DFT results

According to PET-OMat-S (machine-learned potential), Ni9CoFeMn (space group Amm2) (remark: without LO-TO splitting) has a highest-frequency Γ mode without LO–TO splitting of 284 cm⁻¹.
At the MACE-MPA-0+D3(BJ) (machine-learned potential) level, ordered Sn0.5Si0.5O2 (space group F-43m) (remark: without LO-TO splitting) shows a highest-frequency Γ mode without LO–TO splitting of 1045 cm⁻¹.
In the lab, InSb (F-43m) shows a highest zone-centre phonon of 184.8 cm⁻¹. At the r²SCAN level, wurtzite indium antimonide (remark: without LO-TO splitting) shows a highest-frequency Γ mode without LO–TO splitting of 176 cm⁻¹.
According to SevenNet-0 (machine-learned potential), ordered ZnS0.25Se0.375Te0.375 (space group Pmm2) (remark: without LO-TO splitting) has a highest-frequency Γ mode without LO–TO splitting of 278 cm⁻¹.
At the PET-MAD-S 1.6+D3(BJ) (machine-learned potential) level, perovskite cesium calcium chloride ((110) plane strained biaxially by +3%, remaining dimensions unchanged) (remark: without LO-TO splitting) shows a highest-frequency Γ mode without LO–TO splitting of 256 cm⁻¹.
At the vdW-DF-cx level, ordered Mg0.5Cd0.5S0.5Se0.5 (space group P3m1) (keeping the MgZnSSe lattice) (remark: without LO-TO splitting) shows a highest-frequency Γ mode without LO–TO splitting of 389 cm⁻¹.
Experiment gives AlP (F-43m) a zone-centre TO phonon of 54.6 meV (300 K). According to r²SCAN, zinc-blende aluminum phosphide (remark: without LO-TO splitting) has a highest-frequency Γ mode without LO–TO splitting of 440 cm⁻¹.
According to CHGNet 0.3.0 (machine-learned potential), Na3As-type lithium phosphide ((0001) plane strained biaxially by +2%) (remark: without LO-TO splitting) has a highest-frequency Γ mode without LO–TO splitting of 446 cm⁻¹.
At the SevenNet-l3i5 (machine-learned potential) level, B2 TiRu (space group Pm-3m) (-0.8% biaxial strain in the (110) plane) (remark: without LO-TO splitting) shows a highest-frequency Γ mode without LO–TO splitting of 168 cm⁻¹.
In experiments on unstrained NbC (Fm-3m), the zone-centre TO phonon is 17 THz (zone-centre optical mode, TO and LO not distinguished). According to DFT-LDA, rock-salt niobium carbide (space group Fm-3m) ((001) plane strained biaxially by +1.6%) (remark: without LO-TO splitting) has a highest-frequency Γ mode without LO–TO splitting of 567 cm⁻¹.
At the PET-MAD-S 1.6 (machine-learned potential) level, MoAl3 (space group I4/mmm) (remark: without LO-TO splitting) shows a highest-frequency Γ mode without LO–TO splitting of 396 cm⁻¹.
According to DFT-LDA, B2 ScMg (space group Pm-3m) (under uniaxial strain of -2% in the [110] direction) (remark: without LO-TO splitting) has a highest-frequency Γ mode without LO–TO splitting of 283 cm⁻¹.
In experiments on unstrained ZnSe (zinc blende, F-43m), the highest zone-centre phonon is 205 cm⁻¹ (powder, 300 K, Raman scattering). According to GGA-PBE, zinc selenide ((111) plane strained biaxially by +2%, remaining dimensions unchanged) (remark: without LO-TO splitting) has a highest-frequency Γ mode without LO–TO splitting of 186 cm⁻¹.
At the GGA-PBEsol level, sodium indate (space group R-3m) (remark: without LO-TO splitting) shows a highest-frequency Γ mode without LO–TO splitting of 474 cm⁻¹.
According to r²SCAN, ordered Si0.5Sn0.5 (space group Fm-3m) (remark: without LO-TO splitting) has a highest-frequency Γ mode without LO–TO splitting of 186 cm⁻¹.
According to PET-OMAD-S (machine-learned potential), NbTa3CN3 (space group Cm) (remark: without LO-TO splitting) has a highest-frequency Γ mode without LO–TO splitting of 665 cm⁻¹.
At the SevenNet-l3i5 (machine-learned potential) level, BaMgGe (space group F-43m) (remark: without LO-TO splitting) shows a highest-frequency Γ mode without LO–TO splitting of 175 cm⁻¹.
According to PET-OMat-S (machine-learned potential), Mn4P (space group Pm-3m) (remark: not the ground state; without LO-TO splitting) has a highest-frequency Γ mode without LO–TO splitting of 533 cm⁻¹.
At the BLYP+U level, SnCe2O6 (space group P-3m1) (remark: without LO-TO splitting) shows a highest-frequency Γ mode without LO–TO splitting of 489 cm⁻¹.
According to CHGNet 0.3.0 (machine-learned potential), Ga2CaP2 (space group P63/mmc) (remark: without LO-TO splitting) has a highest-frequency Γ mode without LO–TO splitting of 208 cm⁻¹.
According to GGA-PBEsol, platinum silicide (space group Pm-3m) (1.5 GPa) (remark: without LO-TO splitting) has a highest-frequency Γ mode without LO–TO splitting of 120 cm⁻¹.
At the GGA-PBEsol level, TiWC (space group P3m1) (at 10 GPa) (remark: without LO-TO splitting) shows a highest-frequency Γ mode without LO–TO splitting of 720 cm⁻¹.
According to PET-MAD-S 1.6 (machine-learned potential), Nb3Ir (space group Pm-3n) (remark: without LO-TO splitting) has a highest-frequency Γ mode without LO–TO splitting of 275 cm⁻¹.
According to PET-OMat-S (machine-learned potential), Zn4PbSe5 (space group R3m) (remark: without LO-TO splitting) has a highest-frequency Γ mode without LO–TO splitting of 215 cm⁻¹.